We ran DFT-PBEsol on Ga2AlInAsSb3 in Cm and found that its density is 5.250 g/cm^3, its average nearest-neighbor distance is 2.581 Å, its unit-cell parameter a is 14.36 Å, its b is 4.313 Å, its lattice parameter c is 7.483 Å and its cell angle beta (conventional cell) is 100.1 deg.
We ran DFT-PBE on ZrTiO4 in I-4m2 and found that its density is 4.301 g/cm^3, its average nearest-neighbor distance is 1.999 Å and its average distance d_avg from Zr to the 6 nearest atoms is 2.085 Å. Measurements on ZrTiO4 (orthorhombic, Pbcn) find a density of 5.15 g/cm³ (theoretical density from unit cell).
We ran DFT-PBEsol on PtPdNi2Ge4 in Pm and found that its density is 10.12 g/cm^3, its average nearest-neighbor distance is 2.393 Å, its unit-cell parameter a is 5.516 Å, its b is 3.534 Å, its lattice parameter c is 5.974 Å and its cell angle beta (conventional cell) is 90.08 deg.
We ran DFT-PBE on ScInO3 in R3c and found that its density is 5.488 g/cm^3, its average nearest-neighbor distance is 2.091 Å, its unit-cell parameter a is 5.459 Å, its lattice parameter c is 14.62 Å, its average distance d_avg from In to the 6 nearest atoms is 2.224 Å and its average distance d_avg from Sc to the 6 nearest atoms is 2.148 Å.
When RuRh3Al4 in Im-3m is calculated with DFT-r2SCAN, the density is 8.161 g/cm^3, the average nearest-neighbor distance is 2.577 Å, the unit-cell parameter a is 5.950 Å, the average distance d_avg from Rh to the 8 nearest atoms is 2.577 Å and the average distance d_avg from Ru to the 8 nearest atoms is 2.577 Å.
When Se5S4 in P1 is calculated with PBE+D3(BJ), the density is 4.092 g/cm^3, the average nearest-neighbor distance is 2.264 Å, the unit-cell parameter a is 6.312 Å, the b is 6.358 Å, the lattice parameter c is 6.366 Å and the average distance d_avg from Se to the 2 nearest atoms is 2.300 Å.
We ran DFT-PBEsol on Nb4CN3 in Pm-3m and found that its density is 8.310 g/cm^3, its average nearest-neighbor distance is 2.199 Å, its unit-cell parameter a is 4.398 Å, its average distance d_avg from C to the 6 nearest atoms is 2.199 Å and its average distance d_avg from N to the 6 nearest atoms is 2.199 Å.
When Mo3Al3Si2Ge in C2 is calculated with DFT-r2SCAN, the density is 6.367 g/cm^3, the average nearest-neighbor distance is 2.580 Å, the unit-cell parameter a is 4.758 Å, the b is 8.251 Å, the lattice parameter c is 6.611 Å and the cell angle beta (conventional cell) is 90.25 deg.
When Ta2NbVN4 in Amm2 is calculated with DFT-r2SCAN, the density is 11.29 g/cm^3, the average nearest-neighbor distance is 2.171 Å, the unit-cell parameter a is 2.909 Å, the b is 5.655 Å, the lattice parameter c is 10.04 Å and the average distance d_avg from Nb to the 6 nearest atoms is 2.210 Å.
We ran DFT-PBEsol on Na2Li2InVO6 in Cm and found that its density is 3.099 g/cm^3, its average nearest-neighbor distance is 1.852 Å, its unit-cell parameter a is 6.130 Å, its b is 10.62 Å, its lattice parameter c is 5.297 Å and its cell angle beta (conventional cell) is 92.19 deg.
When Li3Sc in Pm-3m is calculated with DFT-PBEsol, the density is 1.305 g/cm^3, the average nearest-neighbor distance is 3.093 Å, the unit-cell parameter a is 4.374 Å, the average distance d_avg from Sc to the 12 nearest atoms is 3.093 Å and the average distance d_avg from Li to the 12 nearest atoms is 3.093 Å.
When Cs2AgAuI3Cl3 in Fmm2 is calculated with DFT-PBE, the density is 4.438 g/cm^3, the average nearest-neighbor distance is 2.803 Å, the unit-cell parameter a is 11.23 Å, the b is 12.55 Å and the average distance d_avg from Ag to the 2 nearest atoms is 2.657 Å.
When Hf3Zr3Si2O16 in F222 is calculated with DFT-r2SCAN, the density is 7.424 g/cm^3, the average nearest-neighbor distance is 1.893 Å, the unit-cell parameter a is 9.991 Å, the b is 10.01 Å, the lattice parameter c is 10.03 Å and the average distance d_avg from Zr to the 4 nearest atoms is 2.071 Å.
We ran DFT-PBE on AlInP2 in Cm and found that its density is 3.614 g/cm^3, its average nearest-neighbor distance is 2.426 Å, its unit-cell parameter a is 6.992 Å, its b is 12.12 Å, its lattice parameter c is 6.631 Å and its cell angle beta (conventional cell) is 90.00 deg.
When ZrSc5GaTe2 in Amm2 is calculated with DFT-r2SCAN, the density is 5.253 g/cm^3, the average nearest-neighbor distance is 2.879 Å, the unit-cell parameter a is 3.960 Å, the b is 13.38 Å, the lattice parameter c is 7.646 Å and the average distance d_avg from Sc to the 11 nearest atoms is 3.191 Å.
We ran DFT-PBE on Ba2ZnSb2 in Ibam and found that its density is 5.270 g/cm^3, its average nearest-neighbor distance is 3.045 Å, its unit-cell parameter a is 7.280 Å, its b is 14.31 Å, its lattice parameter c is 7.061 Å and its average distance d_avg from Sb to the 2 nearest atoms is 2.810 Å. Measurements on it find a = 7.192, b = 14.133, c = 6.96 Å (200 K, diffraction, on the paper's own axes).
We ran DFT-PBEsol on In2Ga2Sb3P in Fmm2 and found that its density is 5.467 g/cm^3, its average nearest-neighbor distance is 2.543 Å, its unit-cell parameter a is 8.644 Å, its b is 8.720 Å, its lattice parameter c is 12.34 Å and its average distance d_avg from Sb to the 4 nearest atoms is 2.730 Å.
When ReMo3Sb2S4 in Pm is calculated with DFT-PBE, the density is 7.286 g/cm^3, the average nearest-neighbor distance is 2.452 Å, the unit-cell parameter a is 6.597 Å, the b is 3.162 Å, the lattice parameter c is 9.628 Å and the cell angle beta (conventional cell) is 106.3 deg.
When Be2ZnF6 in C222 is calculated with DFT-r2SCAN, the density is 2.453 g/cm^3, the average nearest-neighbor distance is 1.584 Å, the unit-cell parameter a is 5.000 Å, the b is 9.360 Å, the lattice parameter c is 5.712 Å and the average distance d_avg from Be to the 4 nearest atoms is 1.545 Å.
We ran DFT-PBEsol on Hf2NbMo3N6 in P-62m and found that its density is 10.77 g/cm^3, its average nearest-neighbor distance is 2.185 Å, its unit-cell parameter a is 5.058 Å, its lattice parameter c is 5.720 Å, its average distance d_avg from Nb to the 6 nearest atoms is 2.257 Å and its average distance d_avg from Hf to the 6 nearest atoms is 2.262 Å.
When BaSr3Al2Nb2O12 in I4mm is calculated with DFT-r2SCAN, the density is 5.639 g/cm^3, the average nearest-neighbor distance is 2.094 Å, the unit-cell parameter a is 5.590 Å, the lattice parameter c is 15.68 Å, the average distance d_avg from Sr to the 12 nearest atoms is 2.788 Å and the average distance d_avg from Ba to the 12 nearest atoms is 2.813 Å.
We ran DFT-PBEsol on NaLiCO3 in C2/m and found that its density is 2.312 g/cm^3, its average nearest-neighbor distance is 1.584 Å, its unit-cell parameter a is 8.424 Å, its b is 5.446 Å, its lattice parameter c is 5.915 Å and its cell angle beta (conventional cell) is 107.8 deg.
When Sb4SeSTe4 in Pm is calculated with DFT-PBE, the density is 5.581 g/cm^3, the average nearest-neighbor distance is 2.828 Å, the unit-cell parameter a is 7.342 Å, the b is 4.231 Å, the lattice parameter c is 10.88 Å and the cell angle beta (conventional cell) is 102.7 deg.
We ran DFT-PBE on SbAs3 in R-3m and found that its density is 5.667 g/cm^3, its average nearest-neighbor distance is 2.599 Å, its unit-cell parameter a is 7.914 Å, its lattice parameter c is 11.23 Å, its average distance d_avg from Sb to the 3 nearest atoms is 2.762 Å and its average distance d_avg from As to the 3 nearest atoms is 2.617 Å.